Simulation summary

DFT (r2SCAN) gives Pd2La5O12 (space group No. 12) a volume of 15.3 Å3/atom.
DFT (r2SCAN) gives Ba6Zn2Ga (space group Immm) a volume of 43.5 Å3/atom.
r2SCAN+rVV10 predicts that ThMgBa2S5 (space group No. 36) has a volume of 26.8 Å3/atom.
r2SCAN+rVV10 gives C17H12O3S (space group No. 4) a volume of 9.8 Å3/atom.
r2SCAN+rVV10 predicts that C12H32CuLi2O18 (space group No. 1) has a volume of 7.9 Å3/atom.
DFT (r2SCAN) gives InSc3C2 (space group No. 194) a volume of 17.2 Å3/atom.
DFT (r2SCAN) gives Sc4Ga2O (space group I4/mmm) a volume of 18.5 Å3/atom.
r2SCAN+U predicts that Np3RhK2O12 (space group No. 1) has a volume of 17.6 Å3/atom.
r2SCAN+rVV10 predicts that ordered Ba0.25Sr0.75Cu (space group No. 156) has a volume of 31.6 Å3/atom.
DFT (r2SCAN) predicts that In2Pd9Te (space group No. 123) has a volume of 16.2 Å3/atom.
DFT (r2SCAN) gives PtMoVTi (space group No. 216) a volume of 14.8 Å3/atom.
r2SCAN+rVV10 predicts that Sn2MnS3 (space group No. 62) has a volume of 24.0 Å3/atom.
r2SCAN+U predicts that Cr4Si2O7Br2 (space group No. 7) has a volume of 14.6 Å3/atom.
r2SCAN+rVV10 gives MgRb6S4 (space group No. 186) a volume of 32.7 Å3/atom.
DFT (r2SCAN) predicts that AuCu3Ti4 (space group No. 99) has a volume of 14.8 Å3/atom.
r2SCAN+rVV10 gives PaCs3Te4 (space group No. 65) a volume of 46.5 Å3/atom.
DFT (r2SCAN) predicts that Hf2ON2 (space group P21/c) has a volume of 11.7 Å3/atom.
DFT (r2SCAN) predicts that GaCuTiZr (space group No. 216) has a volume of 16.6 Å3/atom.
In the lab, C14H14N4O6 (P-1) shows a volume of 9.12 Å³/atom (100 K, diffraction). r2SCAN+rVV10 predicts that C14H14N4O6 (space group No. 2) has a volume of 8.5 Å3/atom.
DFT (r2SCAN) predicts that GaPt5Ni2 (space group No. 55) has a volume of 14.1 Å3/atom.
r2SCAN+rVV10 gives Sr4AsPBr2 (space group No. 10) a volume of 31.9 Å3/atom.
r2SCAN+rVV10 predicts that La6Sn2GeTe3 (space group C2/m) has a volume of 34.2 Å3/atom.
r2SCAN+rVV10 predicts that InPmPbBr6 (space group No. 163) has a volume of 37.4 Å3/atom.
DFT (r2SCAN) predicts that FeMnBaP2 (space group No. 119) has a volume of 20.2 Å3/atom.
DFT (r2SCAN) gives TaWB2 (space group Amm2) a volume of 10.8 Å3/atom.
r2SCAN+U gives Ca3Co(SeO3)4 (space group I41/a) a volume of 16.2 Å3/atom.
DFT (r2SCAN) predicts that AuRhNiSc (space group No. 47) has a volume of 14.9 Å3/atom.
DFT (r2SCAN) predicts that Hg3Yb (space group No. 194) has a volume of 23.9 Å3/atom.
r2SCAN+U predicts that NpYTl2Cl8 (space group No. 10) has a volume of 33.8 Å3/atom.
DFT (r2SCAN) predicts that AlCdCsF6 (space group No. 74) has a volume of 15.8 Å3/atom.
r2SCAN+rVV10 gives ordered Cs1.5Na0.5AuP (space group No. 6) a volume of 31.9 Å3/atom.
DFT (r2SCAN) predicts that Pd5Zn2Al (space group I4/mmm) has a volume of 14.2 Å3/atom.